DFT results

Compound & experimental value & Method & Shear modulus (Hill average) [GPa] & Young's modulus (Hill average) [GPa] & Elastic constant C11 [GPa] & Elastic constant C12 [GPa] & Elastic constant C13 [GPa] \\
\hline
2H-AlN & shear modulus 135 GPa (isotropic average of measured elastic constants), Young's modulus 350 GPa (hexagonal, ceramic), C11 390 GPa (wurtzite), C12 148.5 GPa (single crystal, ultrasonic pulse-echo), C13 99 GPa & DFT (PBEsol) & 117.5 & 295.3 & 378.0 & 139.0 & 109.4 \\